Computed values

NiBe in Pm-3m was studied in r²SCAN, where its mean energy for a set of vacant lattice sites equals 1.19 eV. Within r²SCAN+rVV10, Nb2CTeSe in No. 156 (NM calculation) is found to have a mass per unit volume of 7.25 g/cm³ and a cohesive energy Ec of 6.05 eV per atom. Sc15Zn7YRaO32 in No. 160 was studied in r²SCANh, where its mean atomic volume equals 12 Å³ per atom. Within r²SCAN, BeHg2F4 in No. 13 is found to have a mass per unit volume of 7.17 g/cm³, an E_hull (compound itself excluded from the hull) of 25 meV per atom and a cohesive energy Ec of 3.43 eV per atom. Within r²SCAN+D4, a (0001)-oriented Cu2Y2O3HSeS surface in No. 166 is found to have a surface energy γ of 0.2 J/m2. Ta3Rh2PtAl2Sb in I-4m2 was studied in r²SCANh, where its magnetic moment per atom equals 0.0 Bohr magnetons per atom. a (100)-oriented MoBi23SbAs7Te24 surface in No. 8 was studied in r²SCAN+rVV10, where its surface energy γ equals 0.3 J/m2. Within r²SCAN, Y4Si3 in No. 220 is found to have a mean atomic volume of 24 Å³ per atom. a (001)-oriented HfSiAs surface in No. 129 was studied in the study of adsorption in HSE06 (starting from r²SCAN's structures), where its E_ads(H) from HSE06 equals -0.45 eV, its energy of adsorption of OH from the Heyd–Scuseria–Ernzerhof (HSE06) functional equals 0.23 eV and its ΔE_ads(H) − ΔE_ads(OH) (HSE06) equals -0.68 eV. Fe2ZnO4 in No. 227 was studied in GGA-PBEsol, where its mean atomic volume equals 9 Å³ per atom. Experiment gives Fe2ZnO4 (Fd-3m) a volume of 10.74 Å³/atom (diffraction). a (11-1)-oriented ZrHf5S8 surface in No. 8 (slab: large) was studied in the study of adsorption in BEEF-vdW (on RPBE's structures), where its standard deviation of the hydrogen adsorption energy over the BEEF-vdW ensemble equals 0.13 eV. GaInO3 in No. 62 was studied in r²SCAN, where its mass per unit volume equals 6.27 g/cm³, its E_hull (compound itself excluded from the hull) equals 1 meV per atom and its cohesive energy Ec equals 4.72 eV per atom.